ordered Ga0.5Al0.5N (P3m1, no. 156), (11-20) surface, film 6.3 angstroms in thickness; HSE06@PBE; computed smallest direct gap 3.394 eV
ordered In0.5Ga0.5S0.5Se0.5 (Cm, no. 8); HSE06@PBE; computed smallest direct gap 1.410 eV
2H-MoTe2 (P63/mmc); vdW-DF-cx; computed smallest direct gap 1.005 eV; vs observed: smallest direct gap 1.06 eV (roughly, as the A exciton's energy, at an unstated temperature, by spectroscopic ellipsometry, on exfoliated multilayer flakes)
ordered CdSe0.5Te0.5 (P3m1, no. 156), (11-20) surface, film 6.8 angstroms in thickness; PBE0@PBE; computed smallest direct gap 3.046 eV
ordered ZnS0.6Se0.4 (R3m, no. 160); PBE; computed smallest direct gap 1.388 eV
sodium thioantimonate (I-43m, no. 217); LDA; computed smallest direct gap 1.803 eV
elpasolite cesium sodium indium chloride; PBEsol; computed smallest direct gap 3.100 eV; vs observed: optical gap 4.9 eV (powder, UV-vis absorption)
Hf2S3Se (Cm); r2SCAN+D3(BJ); computed smallest direct gap 1.202 eV
lead tin oxide PbSnO2 (P4/nmm, no. 129), nanosheet, 1-layer; PBE0@PBE; computed smallest direct gap 4.240 eV
BCT-zinc oxide, (100) surface, film 8.3 angstroms in thickness; HSE06@PBE (remark: doubtful: differences from other cells or methods may come from unequal k-meshes, smearings or other settings); computed smallest direct gap 2.888 eV; vs observed: bulk ZnO (wurtzite, P63mc): band gap 3.35 eV (300 K, direct)
B2 cesium hydride; PBEsol; computed smallest direct gap 2.593 eV; vs observed: CsH (Fm-3m): band gap 4.4 eV (at zero pressure)
ordered Mg0.8Cd0.2S (I-4m2, no. 119); HSE06; computed smallest direct gap 3.826 eV
Ag2S (Cmcm); r2SCAN+D3(BJ)-ATM; computed smallest direct gap 1.168 eV; vs observed: Ag2S (P21/c): band gap 1.14 eV
norsethite MgBaC2O6 (R-3m, no. 166); HSE06@PBE; computed smallest direct gap 6.258 eV
ordered Ge0.5Si0.5O2 (Pmn2_1, no. 31), (100) surface, film 7.0 angstroms in thickness; PBE0@PBE; computed smallest direct gap 3.667 eV
gallium phosphide, (110) thin film, approximately 10 Å thick; PBE; computed smallest direct gap 1.673 eV